Formula	Symmetry	Case	Theory	Calculated Eg^dir [eV]	experiment
zinc-blende ZrC	F-43m, No. 216	-	HSE06 hybrid DFT	0.829	-
BiZrBaNaO6	F-43m, No. 216	(001) biaxial strain, ε = -0.5%	HSE06@PBE	3.274	-
ordered GaP0.75As0.25	Amm2, No. 38	-	GW (G0W0@PBE)	2.057	-
CdPbSSe	R3m, No. 160	-	HSE06@PBE	2.095	-
ordered W0.5Mo0.5O3	Imma, No. 74	(001) biaxial strain, ε = +1.5%	HSE06@PBE	1.777	-
ZnS	P63mc, No. 186	at 12 GPa	DFT (PBEsol)	2.637	ZnS (4H, P63mc) at ambient pressure: band gap 3.85 eV
In2Na3F5	I4/mmm, No. 139	-	HSE06 hybrid DFT	2.504	-
Y3AlSc2N6	P2/m, No. 10	-	HSE06 hybrid DFT	1.215	-
galena (PbS)	-	-	GW (G0W0@PBE)	0.739	smallest direct gap 0.41 eV (rocksalt, 300 K, direct)
AlBN2	R3m	+1% biaxial strain in the (0001) plane	GW (G0W0@PBE)	5.535	-
Ba2MgCl4I2	I4/mmm	-	DFT (PBE)	3.710	-
BTaO4	I41/amd	-	DFT (PBEsol)	3.629	-
Sn2Si3	Cm	+2% biaxial strain in the (001) plane, other dimensions held	SCAN	0.229	-
Ga2AlN3	Imm2	-1% uniaxial strain along [010]	DFT (PBEsol)	2.421	Ga2AlN3 (alloy, P63mc): band gap 4.09 eV (film, photoluminescence peak)
hexagonal Lu2O3	-	biaxially strained by +1.5% in the (0001) plane, cell otherwise fixed	DFT (PBE)	3.769	unstrained Lu2O3 (cubic, Ia-3): band gap 5.8 eV
ordered Na0.5Li0.5S	P63/mmc, No. 194	biaxially strained by +3% in the (0001) plane, cell otherwise fixed	HSE06@PBE	2.120	-
YScInN3	P3m1	-	DFT (PBEsol)	1.973	-
SnHf3O8	Amm2, No. 38	biaxially strained by +3.6% in the (001) plane, cell otherwise fixed	DFT (PBE)	2.411	-
HfSiC2	P63mc	-	HSE06@PBE	1.805	-
Al2GaSbAs2	I-4m2, No. 119	at 6 GPa	HSE06@PBE	1.936	-
BaH2	Pnma, No. 62	-	TPSS	3.684	-
ordered W0.5Mo0.5SeTe	P-6m2, No. 187	(0001) biaxial strain, ε = +1.2%	DFT (PBE)	0.652	-
Al2BiYO6	I-42m, No. 121	-	HSE06@PBE	3.982	-
cubic MoNa2O4	-	-	HSE06@PBE	6.332	optical gap 4.57 eV (absorption edge from [F(R)hv]^2 plot, UV-Vis diffuse reflectance)
ordered MgS0.875Se0.125	P3m1, No. 156	-	HSE06@PBE	3.526	-
ordered Ge1.5Si1.5N4	P31c, No. 159	biaxially strained by +3% in the (0001) plane, cell otherwise fixed	r2SCAN meta-GGA	3.398	-
Al2GaScO6	R3, No. 146	-	r2SCAN meta-GGA	5.215	-
SrPbHfTiO6	Pm	at 6 GPa	optB88-vdW	2.762	-
H4NF	P63mc, No. 186	-	GW (G0W0@PBE)	9.812	-
ordered Hg0.25Zn0.75Se0.5Te0.5	P3m1, No. 156	(0001) biaxial strain, ε = -1.5%	HSE06+D3(BJ)	0.317	-
ordered Mg0.25Zn0.75S0.75Se0.25	R3m, No. 160	+1.5% strain applied along the [1-100] axis	PBE+D3(BJ)	1.605	-
K6NBr3	Fm-3m, No. 225	with the lattice vectors of K6NI3	r2SCANh	0.533	-